| Formula | Symmetry | System | Theory | Theoretical smallest direct gap [eV] | experimental value |
|---|---|---|---|---|---|
| α-lithium antimonide | - | - | HSE06@PBE | 2.531 | Li3Sb (Fm-3m): smallest direct gap = 3.1 eV (film, optical) |
| AlGaBAs3 | P3m1 | +1% biaxial strain in the (11-20) plane | PBEsol | 0.148 | - |